1. rock-salt ZrN (Fm-3m): LDA incompressibility 284 GPa; vs experimental value: bulk modulus 248 GPa